Simulation summary

r2SCAN+D4 run on monoclinic Ca4PrO(BO3)3 (Cm, #8) finished: volume = 12.7 Å³ per atom; vs experiment: volume 13.05 Å³/atom (296 K, diffraction)
vdW-DF-cx run on alpha-SnS (Pnma) finished: volume = 23.7 Å³ per atom; vs experiment: volume 24.54 Å³/atom (diffraction)
r2SCANh run on L12-ordered CoPt3 finished: volume = 14.5 Å³ per atom; vs experiment: volume 14.06 Å³/atom (diffraction)
B3LYP run on marcasite CrSb2 finished: volume = 24.9 Å³ per atom; vs experiment: volume 22.59 Å³/atom (diffraction)
DFT (r2SCAN) run on kagome Fe3Sn2 (R-3m) finished: volume = 16.5 Å³ per atom
revPBE+D3 run on monoclinic MoF5 (C2/m, #12) (remark: D3 may have made this false) finished: volume = 15.5 Å³ per atom; vs experiment: volume 14.65 Å³/atom (diffraction)
DFT (r2SCAN) run on orthorhombic KH3Se2O6 (Pbcn, #60) finished: volume = 13.3 Å³ per atom
DFT (PBE) run on tetragonal Zn3P2S8 (P-4n2, #118) finished: volume = 22.1 Å³ per atom; vs experiment: volume 21.31 Å³/atom (diffraction)
r2SCAN0 run on orthorhombic Ag2CrO4 (Pnma, #62) finished: volume = 13.9 Å³ per atom; vs experiment: volume 13.99 Å³/atom (diffraction)
vdW-DF-cx run on Ba3Sr2Ti5O15 (C2/m) finished: volume = 12.3 Å³ per atom
optB88-vdW run on neighborite (NaMgF3) finished: volume = 11.4 Å³ per atom; vs experiment: volume 11.27 Å³/atom (275 K, diffraction)
rev-vdW-DF2 run on Sc5Sn3 (P63/mcm) finished: volume = 23.0 Å³ per atom; vs experiment: volume 22.85 Å³/atom (diffraction)
RPBE run on cubic Cs (Im-3m, #229) finished: volume = 131.8 Å³ per atom; vs experiment: volume 111.66 Å³/atom (78 K, diffraction)
PBE0 run on tetragonal Cs5P5Se12 (P-4, #81) finished: volume = 35.7 Å³ per atom; vs experiment: volume 33.46 Å³/atom (292 K, diffraction)
AFQMC run on CsCl-type CsI (Pm-3m), on the r2SCAN+rVV10 structure (remark: in a supercell of 4 atoms, carried to the infinite crystal by the RPA) finished: volume = 46.1 Å³ per atom; vs experiment: volume 47.62 Å³/atom (diffraction)
AFQMC run on rock salt PbTe, on the r2SCAN+rVV10 structure (remark: in a supercell of 8 atoms, carried to the infinite crystal by the RPA) finished: volume = 33.7 Å³ per atom; vs experiment: volume 33.73 Å³/atom (diffraction)
r2SCANh run on orthorhombic ZnSeO3 (Pbca, #61) finished: volume = 13.4 Å³ per atom; vs experiment: volume 13.40 Å³/atom (diffraction)
DFT-LDA run on orthorhombic SrHfO3 (Pnma, #62) finished: volume = 13.1 Å³ per atom
revPBE+D3 run on orthorhombic BaBr2 finished: volume = 33.8 Å³ per atom; vs experiment: volume 33.90 Å³/atom (diffraction)
PET-OMATPES (a learned potential that was trained on r2SCAN), at its own relaxed structure and not DFT's run on Li2BeF4 (R-3) finished: volume = 10.6 Å³ per atom; vs experiment: volume 10.82 Å³/atom (diffraction)
vdW-DF2 run on Nb2CAs MAX phase (P63/mmc) finished: volume = 15.5 Å³ per atom
DFT (r2SCAN) run on monoclinic TaCl4 (C2/m, #12) finished: volume = 26.2 Å³ per atom; vs experiment: volume 24.57 Å³/atom (diffraction)
DFT (r2SCAN) run on KYbSiS4 (P21) (remark: in a magnetic state that probably isn't this functional's lowest, since another run in it finds one of lower formation energy) finished: volume = 25.0 Å³ per atom; vs experiment: volume 24.10 Å³/atom (298 K, diffraction)
revPBE run on B2 RhGa finished: volume = 14.2 Å³ per atom; vs experiment: volume 13.55 Å³/atom (diffraction)
DFT (PBEsol) run on L21 Pd2HfIn finished: volume = 17.2 Å³ per atom
BLYP run on cristobalite-type BPO4 finished: volume = 11.3 Å³ per atom; vs experiment: volume 10.38 Å³/atom (diffraction)
MACE-MPA-0 (a learned potential that was trained on PBE), at its own relaxed structure and not DFT's run on cubic Ni2HfGa (Fm-3m, #225) finished: volume = 14.0 Å³ per atom; vs experiment: volume 13.81 Å³/atom (diffraction)
DFT (PBEsol) run on CaTi2O4-type MgCr2O4 finished: volume = 9.1 Å³ per atom; vs experiment: MgCr2O4 (Fd-3m): volume 10.33 Å³/atom (diffraction)
DFT (PBEsol) run on fluorite-type CoSi2 finished: volume = 12.5 Å³ per atom; vs experiment: volume 12.87 Å³/atom (diffraction)
rev-vdW-DF2 run on marcasite-type OsSb2 finished: volume = 21.8 Å³ per atom; vs experiment: volume 21.24 Å³/atom (298 K, diffraction)
optB86b-vdW run on marcasite-type OsP2 (Pnnm, #58) finished: volume = 14.8 Å³ per atom; vs experiment: volume 14.64 Å³/atom (diffraction)
revTPSS run on hexagonal Zn2Mo3O8 (P63mc, #186) finished: volume = 11.1 Å³ per atom; vs experiment: volume 11.06 Å³/atom (293 K, diffraction)